According to r2SCAN, tetragonal Sr₃In₂O₆ (space group #139) has a mean electron mass of 0.33 m_e.
According to PBEsol, rhombohedral LaBiAl₂O₆ (space group #146) (+3% biaxial strain in the (0001) plane, other dimensions held) has a lowest optical phonon at the zone centre (negative if imaginary) of 76.33 cm⁻¹, a mean electronic relative permittivity of 5.510 and a long-wavelength refractive index (mean over directions) of 2.347.
At the HSE06 level, monoclinic Au₈Mn₃Cu (space group #12) shows a calculated band gap of 0.00 eV.
At the PBEsol level, rhombohedral Sc₂Au₂C (space group #166) shows a bulk modulus of 120 GPa.
According to MS-PBEl, tetragonal MoV₂ (space group #141) has a volume of 14.3 Å³/atom.
According to rev-vdW-DF2, tetragonal LaAg₂Ga₂ (space group #139) has a volume of 21.4 Å³/atom.
According to PET-MAD-S 1.6 (machine-learned potential), Cd5ZnS5Se (space group P3m1) has a bulk modulus of 61 GPa.
According to rMS-RPBEl, rhombohedral InAl₃AsBi₃ (space group #160) (on the lattice of InAl3AsSb3) has a calculated band gap of 0.00 eV.
At the r2SCAN level, tetragonal Ba₁₀CaLa (space group #139) (-2% biaxial strain in the (100) plane) shows a volume of 57.9 Å³/atom.
According to r2SCAN, MoSi2-type Au2Al (space group I4/mmm) (+1% biaxial strain in the (110) plane) has a lattice constant a of 3.341 Å, a lattice constant c of 8.880 Å, a density of 14.11 g/cm³, a mean distance to the nearest neighbour of 2.714 Å, a shortest distance from Al to its first shell of neighbours of 2.714 Å and a longest distance from Al to its first shell of neighbours of 3.341 Å.
According to rSCAN, trigonal Ti₃Ta₂NbC₆ (space group #164) has an energy of formation of -0.95 eV/atom.
At the HISS+SOC level, orthorhombic AgAlO₂ (-3.6% biaxial strain in the (001) plane, other dimensions held) shows a calculated band gap of 3.33 eV. Experimentally, unstrained AgAlO2 (orthorhombic β, Pna21) has a band gap of 2.95 eV.
According to r2SCAN, Mg2HgZn3O6 (space group P3m1) has a volume of 12.6 Å³/atom.
According to r2SCAN+rVV10, M-type LuTaO4 (space group C2/c) (-1% uniaxial strain along [001]) has a volume of 11.7 Å³/atom. When unstrained LuTaO4 (P2/c) is measured, the volume is 11.92 Å³/atom (diffraction).
According to vdW-DF3-opt1, La5YSnSiC2 (space group Immm) (remark: doubtful: the cell and its end members may not have kept one structure) has an energy of mixing from Y6SnSiC2 and La6SnSiC2 in the Fm-3m structure of 13.88 meV/atom.
At the PBEsol level, rhombohedral TiV₂MoO₆ (space group #146) shows a largest spin moment on one atom of 1.256 μB.
At the PBEsol level, Nb2VC3 (space group P4/mmm) shows a volume of 10.4 Å³/atom.
According to rVV10, trigonal ZrSn₂S₅Se (space group #156) has a bulk modulus of 37 GPa.
At the HSE06+D3(BJ) level, monoclinic AlInSi₂S₆ (space group #8) (+1.2% uniaxial strain along [100]) shows a lowest optical phonon at the zone centre (negative if imaginary) of 66.47 cm⁻¹.
According to PBEsol, orthorhombic NbAuZn₂ (space group #65) has a density of states within about 0.4 eV of the Fermi level of 0.408 states/eV per atom and a highest zone-centre vibration of the computed cell of 226.8 cm⁻¹.
According to r2SCAN, orthorhombic WVSiGe (space group #25) has an energy of formation of -0.02 eV/atom.
According to HSE06, monoclinic Cs₂KRbPt₂C₄ (space group #8) (-1% biaxial strain in the (010) plane) has a calculated smallest direct gap of 1.812 eV, an energy relative to the unstrained cell of 2.837 meV/atom and a mean in-plane stress, positive in tension of -1.673 GPa.
According to PBEsol, tetragonal SrMnGe (space group #129) (+2% uniaxial strain along [001]) has a lattice constant a of 3.959 Å, a lattice constant c of 9.218 Å, a density of 4.947 g/cm³, a mean distance to the nearest neighbour of 2.663 Å, a shortest distance from Ge to its first shell of neighbours of 2.419 Å and a longest distance from Ge to its first shell of neighbours of 2.419 Å. As measured, unstrained SrMnGe (P4/nmm) has a = 4.381 Å (powder, neutron diffraction at low temperature).
According to mBJ, ZnHgTe2 (space group P-4m2) has a calculated smallest direct gap of 0.988 eV.
At the PBEsol level, Mg2Zn3S2Te3 (space group R3m) (remark: doubtful) shows a static permittivity of 10.2.
At the PBEsol level, orthorhombic Sr₂CdP₂ (space group #36) shows a transverse speed of sound in a polycrystal of 2.601 km/s and an elastic Debye temperature of 289.6 K.
At the HSE06 level, tetragonal IrIn₆ (space group #123) (-1.5% biaxial strain in the (110) plane) shows a volume of 23.7 Å³/atom.
At the PET-OMat-S (machine-learned potential) level, Ti2RuSi2 (space group Immm) (-0.8% biaxial strain in the (001) plane) shows a volume of 14.7 Å³/atom.
At the PBEsol level, cubic TiRuCoGa (space group #216) shows an energy of formation of -0.62 eV/atom.
According to BLYP, Cu2InScO4 (space group P2/m) (on the lattice of Cu2InAlO4) has a calculated band gap of 1.80 eV.
At the PBEsol level, orthorhombic ZnCdTe₂ (space group #26) (remark: doubtful: two programs disagree under PBEsol) shows a mean electronic relative permittivity of 9.342 and a long-wavelength refractive index (mean over directions) of 3.056.
According to PBEsol, CaZn3W4O16 (space group P2) has an energy of formation of -2.15 eV/atom.